Calculated properties

MoTiCSi (No. 160)
functional: DFT (r2SCAN)
atomic volume: 13.1 Å³/atom

chalcopyrite magnesium silicon diphosphide, -3% axial strain in the [110] direction
functional: PET-OMat-S (machine-learned potential)
atomic volume: 21.0 Å³/atom
lab value: unstrained MgSiP2 (I-42d): volume = 20.65 Å³/atom (diffraction)

Mo4Ru6CoNi (No. 8), +0.75% axial strain in the [001] direction
functional: DFT (r2SCAN)
atomic volume: 13.8 Å³/atom

C2HCl5 (No. 62), at 1.5 GPa
functional: r2SCAN+D3(BJ)
atomic volume: 19.0 Å³/atom

HfTiRuCo (No. 99)
functional: DFT-PBEsol
atomic volume: 14.6 Å³/atom

Si3Ge5O16 (P1), at 1.5 GPa
functional: DFT-PBEsol
atomic volume: 12.4 Å³/atom

CaLaSeS (No. 99)
functional: DFT-PBEsol
atomic volume: 25.0 Å³/atom

Al2B4As3PSb2 (No. 8), +1.5% axial strain in the [010] direction
functional: DFT (r2SCAN)
atomic volume: 18.1 Å³/atom